Simulation summary

With r²SCAN+D3, we obtain for B19 PdTi an atomic volume of 15.2 Å³ per atom. Experiment gives PdTi (Pm-3m) a volume of 16.08 Å³/atom (diffraction).

With RPBE, we obtain for Co₂Sc [Fd-3m] an atomic volume of 14.1 Å³ per atom. Experiment gives it a volume of 13.63 Å³/atom (diffraction).

With DFT (LDA), we obtain for MgIn2S4 [Imma] an atomic volume of 21.3 Å³ per atom. Measurements on MgIn2S4 (Fd-3m) find a volume of 21.80 Å³/atom (diffraction).

With DFT (PBEsol), we obtain for alpha-W₂ZrO₈ an atomic volume of 17.7 Å³ per atom. As measured, it has a volume of 17.44 Å³/atom (diffraction).

Calculations on orthorhombic perovskite ScLaO₃ with SCAN yield an atomic volume of 13.2 Å³ per atom. Experimentally, it has a volume of 13.31 Å³/atom (diffraction).

With DFT (PBE), we obtain for zinc-blende AlAs an atomic volume of 23.5 Å³ per atom. Experimentally, it has a volume of 22.67 Å³/atom (diffraction).

With DFT (LDA), we obtain for RbH₃Se₂O₆ [P2₁2₁2₁] an atomic volume of 12.4 Å³ per atom. Measurements on it find a volume of 13.84 Å³/atom (diffraction).

Calculations on Nb2C [Pnma] with revPBE yield an atomic volume of 14.3 Å³ per atom.

With DFT (PBE), we obtain for Ca(OH)2 [P-3m1] an atomic volume of 11.4 Å³ per atom. Measurements on Ca(OH)2 (P-3m1) find a volume of 11.04 Å³/atom (diffraction).

With BEEF-vdW, we obtain for beta-Ti3Au [Pm-3n] an atomic volume of 16.8 Å³ per atom. As measured, it has a volume of 16.54 Å³/atom (diffraction).

With BLYP, we obtain for Pt₂B [P6₃/mmc] an atomic volume of 13.8 Å³ per atom.

Calculations on Al₃Ni₂Ce [P6/mmm] with r²SCANh yield an atomic volume of 16.4 Å³ per atom.

Calculations on rock-salt KCl [Fm-3m] with r²SCANh yield an atomic volume of 31.1 Å³ per atom. Experimentally, it has a volume of 30.94 Å³/atom (diffraction).

With r²SCANh, we obtain for tetragonal LaOCl [P4/nmm] an atomic volume of 19.6 Å³ per atom. When it is measured, the volume is 19.47 Å³/atom (293 K, diffraction).

With revPBE, we obtain for NiSO₄ [Cmcm] an atomic volume of 11.6 Å³ per atom. As measured, it has a volume of 10.68 Å³/atom (diffraction).

Calculations on CuBa₂TeO₆ [C2/m] with r²SCAN+D3 yield an atomic volume of 14.0 Å³ per atom. In experiments on CuBa2TeO6 (I4/m), the volume is 13.50 Å³/atom (diffraction).

Calculations on orthorhombic SrPbO3 [Pnma] with hybrid DFT (HSE06) yield an atomic volume of 14.5 Å³ per atom. Measurements on SrPbO3 (Pnma) find a volume of 14.54 Å³/atom (diffraction).

With vdW-DF2, we obtain for orthorhombic PbCsBr₃ (remark: it relaxed far from the starting structure) an atomic volume of 43.2 Å³ per atom. Experimentally, it has a volume of 39.66 Å³/atom (293 K, diffraction).

Calculations on A15 IrNb₃ with vdW-DF3-opt2 yield an atomic volume of 16.9 Å³ per atom. When it is measured, the volume is 16.89 Å³/atom (diffraction).

Calculations on parawollastonite-type CdSiO₃ with vdW-DF3-opt2 yield an atomic volume of 12.8 Å³ per atom. In experiments on it, the volume is 12.62 Å³/atom (293 K, diffraction).

Calculations on rock-salt LiBr [Fm-3m] with r²SCAN+rVV10 yield an atomic volume of 20.1 Å³ per atom. Experimentally, it has a volume of 20.81 Å³/atom (diffraction).

With DFT (PBE), we obtain for U3Si [I4/mcm] an atomic volume of 19.2 Å³ per atom. Experimentally, it has a volume of 19.77 Å³/atom (diffraction).

Calculations on vacancy-ordered layered perovskite Bi₂Cs₃Br₉ with RPBE yield an atomic volume of 47.7 Å³ per atom. When Bi2Cs3Br9 (P-3m1) is measured, the volume is 38.79 Å³/atom (diffraction).

Calculations on hexagonal CrH [P63/mmc] with vdW-DF-cx yield an atomic volume of 6.5 Å³ per atom.

With SCAN, we obtain for In(OH)3 [R-3] an atomic volume of 9.0 Å³ per atom.

With DFT (LDA), we obtain for Hf₃Si₂ [P4/mbm] an atomic volume of 17.1 Å³ per atom.

With vdW-DF2, we obtain for marcasite-type OsP2 [Pnnm] an atomic volume of 16.3 Å³ per atom. In the lab, OsP2 (Pnnm) shows a volume of 14.64 Å³/atom (diffraction).

Calculations on chalcopyrite InCuS₂ with SCAN yield an atomic volume of 21.1 Å³ per atom. Experiment gives it a volume of 21.20 Å³/atom (diffraction).

With BLYP, we obtain for spinel WAg₂O₄ an atomic volume of 16.0 Å³ per atom.

With HSE06+D3, we obtain for ZrCuCsS₃ [Cmcm] an atomic volume of 22.6 Å³ per atom.

With r²SCAN+rVV10, we obtain for xenotime ErPO₄ an atomic volume of 11.5 Å³ per atom. In experiments on it, the volume is 11.73 Å³/atom (diffraction).

With DFT (PBE), we obtain for MnGeO₃ [Pbca] an atomic volume of 12.7 Å³ per atom. In experiments on it, the volume is 12.20 Å³/atom (diffraction).